DFT results

PBE+D3(BJ) run on platinum disulfide in P63/mmc finished: calculated bandgap energy = 0.00 eV [measured: PtS2 (P-3m1): band gap 0.95 eV (layer-type structure)]
DFT (PBEsol) run on rutile tungsten dioxide in P42/mnm finished: ρ_calc = 10.87 g/cc, nearest-neighbor distance averaged over all atoms = 1.967 Å, lattice parameter a = 4.966 Å, cell parameter along the c axis = 2.674 Å, mean distance between the tungsten site and the 6 closest atoms = 2.017 Å [measured: WO2 (MoO2 type, monoclinic, P21/c): density 10.82 g/cm³ (X-ray)]
DFT (LDA) run on CrFeCN in P3m1, -1.6% biaxial strain in the (0001) plane finished: DOS within ~0.2 eV of EF = 0.629 states/eV per atom, average Fermi velocity = 2.343 10⁵ m/s, spin polarisation near the Fermi level = -27.75 %, largest local spin magnetic moment μ_spin = 1.251 μB
DFT (r2SCAN) run on BaPbSr2Hf4O12 in I4/mmm, +1% biaxial strain in the (001) plane, other dimensions held finished: nearest-neighbor distance averaged over all atoms = 2.235 Å, minimum distance from O to its nearest neighbors = 2.045 Å, longest O bond length in the first coordination shell = 2.082 Å
DFT (PBEsol) run on beta-cobalt (remark: doubtful) finished: incompressibility = 253 GPa [measured: bulk modulus 187 GPa (fcc)]
DFT (PBE) run on Dy4Ni3Ge7P in Pmm2 finished: lattice parameter a = 4.088 Å, unit-cell parameter b = 4.133 Å, cell parameter along the c axis = 16.31 Å
DFT (PBE) run on ordered Ta0.5Nb0.5C in R-3m finished: DOS within ~0.2 eV of EF = 0.334 states/eV per atom, average Fermi velocity = 7.526 10⁵ m/s
rev-vdW-DF2 run on TaNbCN in P-6 finished: DOS within ~0.4 eV of EF = 0.374 states/eV per atom
DFT (PBEsol) run on TiWO5 in Pmm2 (remark: doubtful: the gap is so narrow that the bands may be crossed or inverted) finished: calculated Eg^dir = 0.489 eV
DFT (PBEsol) run on Zr3Si3N8 in Imm2 finished: calculated bandgap energy = 0.91 eV
SevenNet-0 (machine-learned potential) run on 3R delafossite YCuO2, -0.5% uniaxial strain along [0001] finished: strain energy per atom = 0.239 meV atom⁻¹, tension-positive uniaxial stress = -0.973 GPa
DFT (r2SCAN) run on GaAlBAs3 in P3m1 finished: lowest zone-centre optic mode frequency (negative when imaginary) = 65.02 1/cm
DFT (PBEsol) run on WTaS4 in P2/m (remark: doubtful: it includes the strain energy of another functional's geometry) finished: ΔEf = -1.02 eV per atom
DFT (PBE) run on rock-salt nickel oxide, +0.8% biaxial strain in the (110) plane (remark: not the ground state) finished: ρ_calc = 6.581 g/cc, nearest-neighbor distance averaged over all atoms = 2.106 Å, minimum distance from Ni to its nearest neighbors = 2.106 Å, longest Ni bond length in the first coordination shell = 2.125 Å [measured: unstrained NiO (NaCl type, Fm-3m): density 6.8 g/cm³ (pycnometry)]
SevenNet-0 (machine-learned potential) run on Hf5P5O2 in C2/m (remark: doubtful: it relaxed to a cell whose proportions differ from the given one's by over 8%) finished: ΔEf = -1.65 eV per atom
DFT (PBE) run on CoPdPt in I4mm finished: DOS within ~0.2 eV of EF = 0.970 states/eV per atom, average Fermi velocity = 3.835 10⁵ m/s, spin polarisation near the Fermi level = -63.57 %, largest local spin magnetic moment μ_spin = 2.006 μB
MACE-MPA-0 (machine-learned potential) run on rock-salt thorium monocarbide finished: incompressibility = 138 GPa [measured: bulk modulus 109 GPa]
DFT (r2SCAN) run on ordered Cs1.5Na0.5FeF4 in C2 finished: largest local spin magnetic moment μ_spin = 3.660 μB
PW91 run on Fe3Co4Ni in Amm2 finished: net magnetic moment μ = 1.78 μ_B/atom
DFT (PBEsol) run on Co2AgAu in P-6m2, +2.25% uniaxial strain along [1-100] finished: net magnetic moment μ = 0.91 μ_B/atom
GLLB-SC run on GaBN2 in P-62m, at 1 GPa finished: calculated bandgap energy = 4.70 eV
DFT (PBEsol) run on ordered Ba0.5Ca0.5TiO3 in P4/mmm, +1.5% uniaxial strain along [100] finished: volume per atom = 12.1 Å³ per atom
SCAN run on fluorite-type PtSn2 in Fm-3m (remark: doubtful: it includes the strain energy of another functional's geometry) finished: ΔEf = -0.52 eV per atom
DFT (r2SCAN) run on NbTi2C2Si in P-6m2 finished: volume per atom = 12.3 Å³ per atom
DFT (PBEsol) run on argutite (germanium dioxide) finished: volume per atom = 9.5 Å³ per atom [measured: volume 9.20 Å³/atom (diffraction)]
DFT (LDA) run on galena (lead sulfide) in Fm-3m, +0.5% biaxial strain in the (001) plane finished: strain energy per atom = 0.684 meV atom⁻¹, mean in-plane stress (negative in compression) = 0.869 GPa
DFT (LDA) run on PtNi3Si4 in R3 (remark: doubtful: it includes the strain energy of another functional's geometry) finished: ΔEf = -0.42 eV per atom
rSCAN run on NiAs-type nickel(II) sulfide, -1% biaxial strain in the (0001) plane finished: DOS within ~0.2 eV of EF = 0.614 states/eV per atom, average Fermi velocity = 3.471 10⁵ m/s, strain energy per atom = 2.250 meV atom⁻¹, mean in-plane stress (negative in compression) = -2.491 GPa
DFT (PBE) run on tetragonal PbTiO3 in P4mm, -1% biaxial strain in the (001) plane finished: strain energy per atom = 1.444 meV atom⁻¹, mean in-plane stress (negative in compression) = -1.662 GPa
DFT (PBEsol) run on Cu2CdSnO4 in P-3m1, +1% biaxial strain in the (10-10) plane, other dimensions held (remark: doubtful) finished: DOS within ~0.2 eV of EF = 0.437 states/eV per atom
SevenNet-0 (machine-learned potential) run on Co2SiGe in Pmc21 finished: ΔEf = -0.40 eV per atom
PET-OMAD-S (machine-learned potential) run on Ge7C in C2/m, +0.75% biaxial strain in the (001) plane finished: volume per atom = 19.9 Å³ per atom